{"formula": "orthorhombic Sr3CaAu4Sb4", "sg": "Fmm2, No. 42", "xc": "r2SCAN", "remark": "doubtful: the cell and its end members may not have kept one structure", "E_mix (ref. SrAuSb and CaAuSb, both P-6m2) [meV per atom]": 4.945}
{"formula": "HfTa2Ti3N6", "sg": "P-6m2", "xc": "HISS", "DOS within ~0.4 eV of E_F [states/eV per atom]": 0.265}
{"formula": "trigonal Pb2SnSTe2", "sg": "P3m1, No. 156", "case": "+1.6% equibiaxial strain in (0001)", "xc": "LDA", "remark": "without LO-TO splitting", "highest-frequency Γ mode without LO–TO splitting [cm⁻¹]": 176}
{"formula": "trigonal Ti2ZrS5Se", "sg": "P3m1, No. 156", "xc": "r2SCAN+rVV10", "volume per atom [Å³/atom]": 21.0}
{"formula": "orthorhombic InBr", "sg": "Cmcm, No. 63", "xc": "TPSSh", "calculated band gap [eV]": 1.44, "lab value": "band gap 2.13 eV (an indirect exciton gap, at 2 K, by wavelength-modulated absorption, on a single crystal)"}
{"formula": "rhombohedral BaPdZnIn", "sg": "R3m, No. 160", "xc": "r2SCAN-L", "E_f [eV per atom]": -0.51}
{"formula": "orthorhombic Sn3Pb2S2Se3", "sg": "Imm2, No. 44", "xc": "PET-OMat-S (machine-learned potential)", "remark": "doubtful: the cell and its end members may not have kept one structure", "E_mix (ref. Pb5S2Se3 and Sn5S2Se3, both Immm) [meV per atom]": 2.861}
{"formula": "hexagonal Mo4ZnGaC2", "sg": "P-6m2, No. 187", "xc": "optB88-vdW", "remark": "doubtful: it includes the strain energy of another functional's geometry", "E_f [eV per atom]": -0.08}
{"formula": "tetragonal Ta2AgCu", "sg": "P4mm, No. 99", "xc": "LAK", "E_f [eV per atom]": 0.31}
{"formula": "trigonal Ga3PSb2", "sg": "P3m1, No. 156", "case": "P = 1 GPa", "xc": "mBEEF", "remark": "doubtful: the cell isn't fully relaxed", "DOS within ~0.2 eV of E_F [states/eV per atom]": 0.028}
{"formula": "CaAuZn2Sn", "sg": "Fmm2", "xc": "PBEsol", "calculated band gap [eV]": 0.00}
{"formula": "Pd3In", "sg": "Pm-3m", "case": "+1.6% uniaxial strain along [110]", "xc": "SevenNet-0 (machine-learned potential)", "ΔE vs. the undeformed cell [meV per atom]": 1.236, "uniaxial stress (+ tensile, − compressive) [GPa]": 1.449}
{"formula": "perovskite-type RbTaO3", "xc": "r2SCAN+D3(BJ)", "lowest Γ-point phonon frequency excluding acoustic modes (imaginary reported as negative) [cm⁻¹]": -116.4, "ε_∞ (isotropic average)": 5.142, "direction-averaged n(0)": 2.268, "birefringence (n_e − n_o)": 0.000}
{"formula": "trigonal Ge3C", "sg": "P-3m1, No. 164", "xc": "LDA", "c33 [GPa]": 258.9, "c44 [GPa]": 60.88, "Poisson's ratio (Hill)": 0.256, "empirically estimated Vickers hardness [GPa]": 9.033, "longitudinal wave velocity of the polycrystalline aggregate [km s⁻¹]": 5.578, "polycrystalline shear wave velocity [km s⁻¹]": 3.194}
{"formula": "LuSb2O4Cl", "sg": "P4/mmm", "xc": "LDA", "remark": "doubtful: it includes the strain energy of another functional's geometry", "E_f [eV per atom]": -2.33}
{"formula": "hexagonal NaBrF2", "sg": "P63/mmc, No. 194", "case": "P = 12 GPa", "xc": "r2SCAN", "remark": "doubtful", "ε_∞ (isotropic average)": 2.636, "direction-averaged n(0)": 1.624}
{"formula": "orthorhombic Ag3Al5", "sg": "Fmm2, No. 42", "xc": "PET-OMAD-S (machine-learned potential)", "bulk elastic modulus [GPa]": 97}
{"formula": "D022 NbPd3", "sg": "I4/mmm, No. 139", "case": "-1.5% equibiaxial strain in (110)", "xc": "PBEsol", "lowest Γ-point phonon frequency excluding acoustic modes (imaginary reported as negative) [cm⁻¹]": 153.8}
{"formula": "orthorhombic TaZr2TiN4", "sg": "Cmmm, No. 65", "xc": "r2SCAN", "DOS within ~0.2 eV of E_F [states/eV per atom]": 0.407}
{"formula": "tetragonal Sc2MnNiAu8", "sg": "I4/mmm, No. 139", "xc": "HSE06", "DOS within ~0.4 eV of E_F [states/eV per atom]": 0.341, "DOS spin polarization near E_F [%]": -11.90, "highest spin magnetic moment among all atomic sites [μB]": 4.481}
{"formula": "cubic NaLi2P", "sg": "Fm-3m, No. 225", "xc": "r2SCAN", "volume per atom [Å³/atom]": 15.0}
{"formula": "2H-NbS2", "sg": "P63/mmc, No. 194", "case": "-2.4% equibiaxial strain in (0001)", "xc": "r2SCAN+D3(BJ)", "DOS within ~0.2 eV of E_F [states/eV per atom]": 0.803, "ΔE vs. the undeformed cell [meV per atom]": 18.14, "average in-plane stress (σ_xx + σ_yy)/2 (tensile > 0) [GPa]": -6.726}
{"formula": "rhombohedral HgO", "sg": "R3m, No. 160", "xc": "PBEsol", "lowest Γ-point phonon frequency excluding acoustic modes (imaginary reported as negative) [cm⁻¹]": 22.60}
{"formula": "Cd2Sn2SSe2Te", "sg": "Pmm2", "xc": "r2SCAN", "lowest Γ-point phonon frequency excluding acoustic modes (imaginary reported as negative) [cm⁻¹]": -52.38}